zinc manganese oxide (Zn6MnO8) (#225) | PBE0 | computed bandgap: 4.09 eV
Cu2O (cuprous oxide) (#224), at 3 GPa | rigid-ion Morse (force field) | average volume per atom: 12.7 A^3/atom [observed: Cu2O (Pn-3m) at ambient pressure: volume = 12.96 Å³/atom (diffraction)]
LiScIr4O8 (F-43m) | LDA (remark: doubtful: it includes the strain energy of another functional's geometry) | ΔHf: -1.36 eV/atom
3C-silicon carbide (#216), +1% biaxial strain in the (001) plane, other dimensions held | PBEsol (remark: without LO-TO splitting) | highest optical phonon frequency at Γ: 769 cm-1 [observed: unstrained SiC (3C (zinc blende), F-43m): highest zone-centre phonon = 797.5 cm⁻¹ (292 K, FTIR reflectance)]
scandium aluminum arsenide (Sc2AlAs3) (#187) | vdW-DF-cx | DOS within ~0.2 eV of EF: 0.187 states/eV per atom
cubic SrZrO3 (Pm-3m) | PBE | me*: 0.51 m₀
magnesium cadmium zinc oxide (MgCdZnO3) (#156), +4.5% uniaxial strain along [0001] | PBE | length of lattice vector a: 3.321 Å | unit cell dimension c: 8.797 Å | density ρ: 4.944 g cm⁻³ | mean nearest-neighbour (NN) spacing: 2.047 Å | shortest bond length from Cd to its first coordination sphere: 2.204 Å | distance from cadmium to the furthest atom in its first coordination sphere: 2.276 Å
WMo (Cmmm) | PBEsol | average volume per atom: 15.5 A^3/atom
ordered Mg0.5Cd0.5Te (#115) | PBEsol | frequency of the lowest Γ-point optical mode (negative values denote imaginary frequencies): 42.57 cm-1 | average electronic part of the relative permittivity: 6.971
calcium tin sulfide (CaSnS2) (#166) | PBEsol | reciprocal of the direction-averaged inverse hole effective mass: 0.292 m₀
ordered Sn0.5Ge2.5N4 (#6), -1.2% biaxial strain in the (001) plane | LAK | computed bandgap: 2.50 eV
manganese silver nitride (Mn3AgN) (#115) | r²SCAN (remark: doubtful: it includes the strain energy of another functional's geometry) | ΔHf: -0.33 eV/atom
NbMoN2 (Pmm2), -3.6% biaxial strain in the (001) plane | PBEsol | average volume per atom: 9.7 A^3/atom
galena (PbS) (Fm-3m) | revPBE | average volume per atom: 27.7 A^3/atom [observed: volume = 25.98 Å³/atom (200 K, diffraction)]
Li4Cd2CS2 (P4/mmm) | PET-MAD-S 1.6 (machine-learned potential) (remark: without LO-TO splitting) | highest optical phonon frequency at Γ: 490 cm-1
sodium tantalum niobium oxide (Na2TaNbO6) (#123) | LDA | VRH shear modulus G: 115.3 GPa | polycrystalline Young's modulus (Hill): 293.1 GPa | c11: 484.6 GPa | c12: 76.76 GPa | c13: 76.74 GPa